Crystal  Symmetry  Functional  Mean atomic volume [Å3/atom]  experiment
L12 NiFe<sub>3</sub>  -  PET-OMat-S (machine-learned potential)  10.4  -
VCo3N  Pm-3m  MACE-MPA-0 (machine-learned potential)  10.3  -
wurtzite indium(III) nitride  P6<sub>3</sub>mc, #186  CHGNet 0.3.0 (machine-learned potential)  16.1  volume 15.39 Å³/atom (diffraction)
Al<sub>2</sub>AsP  P-4m2, #115  PBEsol+D3  21.7  -
CdZnBa<sub>2</sub>O<sub>2</sub>Se<sub>2</sub>  Pm, #6  GGA-PBE  24.1  -
B20 CoSi  P213  PET-OMat-S (machine-learned potential)  10.9  -
GaInPAs  Cm, #8  GFN1-xTB (tight binding)  24.4  -
CoIrGa6  Pmn21  MACE-MPA-0 (machine-learned potential)  16.8  -
Pb<sub>3</sub>SnSSe<sub>2</sub>Te  Pmmm, #47  LAK  31.5  -
AlScN<sub>2</sub>  P3m1, #156  PET-MAD-S 1.6 (machine-learned potential)  12.4  -
MgHg<sub>3</sub>S<sub>3</sub>Se  Pm, #6  r²SCAN  26.1  -
Ta<sub>2</sub>CS  R-3m, #166  GGA-PBEsol  13.5  -
Mg<sub>4</sub>Se<sub>3</sub>S  Pm-3m, #221  GGA-PBE  20.1  -
AlBaSiH  P3m1, #156  MACE-MPA-0 (machine-learned potential)  20.9  -
TlCsO  P-1, #2  r²SCAN  28.6  -
SrCaSn  Pnma  MACE-MPA-0 (machine-learned potential)  34.6  volume 35.12 Å³/atom (diffraction)